Q: What does r²SCAN give for SrRhBi (space group Pnma)?
A: The formation energy from the elements is -0.61 eV/atom.

Task: estimate the r²SCAN result for ferroelectric lithium tantalate.
Answer: electronic part of the relative permittivity at the r²SCAN level 4.62
Measurements on it find an electronic permittivity of 4.73 (single crystal, at 500 nm, in the basal plane, square of index near 500 nm, not long-wavelength limit).

Q: What does HSE give for HgMoO4 (space group I41/a)?
A: The average volume per atom is 13.1 A^3/atom.
When HgMoO4 (C2/c) is measured, the volume is 13.58 Å³/atom (diffraction).

Q: What does r²SCAN give for hexagonal ScCd₃ (space group P6₃/mmc)?
A: The crystal density is 7.53 g/cm3, the decomposition energy (negative if stable) is -26 meV atom⁻¹, the cohesive energy Ec is 2.06 eV/atom and the electronic density of states at the Fermi level N(EF) is 0.56 per eV per atom.

Q: What does r²SCAN give for the (015) surface of WMn2B4 (space group Immm)?
A: The work function Φ is 4.54 eV.

Task: estimate the r²SCAN result for orthorhombic Y₄IrGa₃ (space group Pmm2).
Answer: formation energy from the elements -0.77 eV/atom

Q: What does r²SCAN give for orthorhombic Mg₂VO₄Br (space group Pbcm)?
A: The net spin moment is 0.00 μ_B/atom.

Q: What does G0W0 from r2SCAN (with r2SCAN's spin-orbit coupling added) give for orthorhombic K₂AgVSe₄ (space group Fddd)?
A: The calculated minimum direct gap minus fundamental gap from G0W0 with spin-orbit coupling is 0.08 eV.

Q: What does r2SCANh give for Be8HgCd7Si16As32 (space group I-4)?
A: The calculated electronic band gap Eg with SOC included is 1.80 eV, the crystal density is 4.77 g/cm3 and the decomposition energy (negative if stable) is 44 meV atom⁻¹.

Q: What does r²SCAN give for a F interstitial (Fᵢ) in trigonal Hf₂Ti₃N₄ (space group P3̄m1)?
A: The binding energy Eb of one inserted F atom is 3.42 eV, the ΔV_rel(F_i) is 6.9 Å3 and the change in the cell's net magnetic moment due to a single fluorine interstitial is 0.00 μB.

Q: What does r²SCAN give for hexagonal HfN (hafnium nitride) (space group P6₃/mmc)?
A: The crystal density is 13.75 g/cm3, the decomposition energy (negative if stable) is -61 meV atom⁻¹, the cohesive energy Ec is 7.49 eV/atom and the electronic density of states at the Fermi level N(EF) is 0.10 per eV per atom.
Experimentally, HfN (cubic, Fm-3m) has a density of 13.84 g/cm³ (theoretical) and a cohesive energy of 7.57 eV per atom (atomization energy from thermochemical data at 298 K).

Task: estimate the r2SCAN+U result for a monoclinic Y₅W₂O₁₂(111̄) slab (space group C2/m).
Answer: γ_surf 1.30 J/m2